Simulation summary

Formula  Space group  System  experiment  Theory  Remark  Calculated VBM–CBM gap [eV]
TaNb3Se8 (tantalum niobium selenide)  #10  -  -  DFT-r2SCAN  -  0.00
Sb2SSeI2  #31  +2.4% [010] uniaxial strain, lateral dimensions fixed  -  PBE+D3(BJ)  -  1.44
beta-gallium monosulfide  #194  initial symmetry P63/mmc  band gap 2.62 eV (beta, hexagonal layered, single crystal, 10 K, optical transmission)  GW (G0W0 from PBE)  -  2.34
Co2PtSi6 (cobalt platinum silicide)  #164  using the Co2NiSi6 cell parameters  -  rSCAN  -  0.00
wurtzite ZnS  P63mc  started as wurtzite  band gap 3.91 eV (2H, 2 K, gap at Gamma)  B3PW91  -  3.39
Ca2ScNbO6 (calcium scandium niobium oxide)  #123  -  -  DFT-PBE  -  1.45
Zn2SnGeO6  #146  biaxially strained by +2% in the (0001) plane  -  optB88-vdW  -  1.38
TaNb4C5 (tantalum niobium carbide)  #166  [11-20]–[0001] shear strain: +2.25%  -  DFT-PBE  -  0.00
2H-tungsten(IV) sulfide  #194  uniaxial [11-20] strain of -2.25%  unstrained WS2 (2H, P63/mmc): band gap 1.35 eV (single crystal, 300 K, indirect, optical absorption)  GW (G0W0 from PBE)  doubtful: the step to a band edge, which was taken from another method's bands, may not hold here  1.47
niobium(IV) oxide (NbO2)  #88  -  NbO2 (distorted rutile (tetragonal), I41/a): band gap 0.76 eV (film, 300 K, spectroscopic ellipsometry and absorption spectroscopy)  HSE06@PBE  -  1.12
diniobium pentoxide (Nb2O5)  #10  uniaxial [010] strain of -3%  unstrained Nb2O5 (monoclinic, P2/m): band gap 3.1 eV (powder, diffuse reflectance spectroscopy)  WC  -  1.92
BaAl2HfO6 (barium aluminum hafnium oxide)  #155  at 4.5 GPa  -  DFT-PBE  -  3.20
4H-carborundum  -  biaxially strained by +2% in the (11-20) plane  unstrained SiC (4H, P63mc): band gap 3.23 eV (300 K)  PBE0@PBE  -  3.59
PbSiGe2  P3m1  -2.25% uniaxial strain along [0001], other dimensions held  -  DFT (LDA)  -  0.00
K4BiSbO5  Amm2  -  -  SCAN  -  0.00
Mg2Mn3AlSe8 (magnesium manganese aluminum selenide)  #166  biaxially strained by +2% in the (11-20) plane  -  DFT-PBE  -  0.00
copper antimony disulphide (CuSbS2)  #160  at 4 GPa  CuSbS2 (Pnma): optical gap 1.5 eV (surface oxidised to antimony oxide, optical measurements)  TPSS  -  0.00
ScGaO3  P63cm  -  -  DFT-r2SCAN  -  3.93
Al3InB2N6  P1  -  -  DFT-HSE06  -  4.54
WSTe  -  isolated sheet  -  DFT-HSE06  -  0.40
Sr2HfZrO6 (strontium hafnium zirconium oxide)  #87  -  -  DFT-PBEsol  -  3.77
Al3InP4 (aluminum indium phosphide)  #38  -  -  GW (G0W0 from PBEsol)  -  2.05
Li2O  Fm-3m  -  band gap 8.0 eV  HSE06@PBE  -  6.67
Ba2TiSnO6 (barium titanium tin oxide)  #123  -  -  DFT-r2SCAN  -  3.13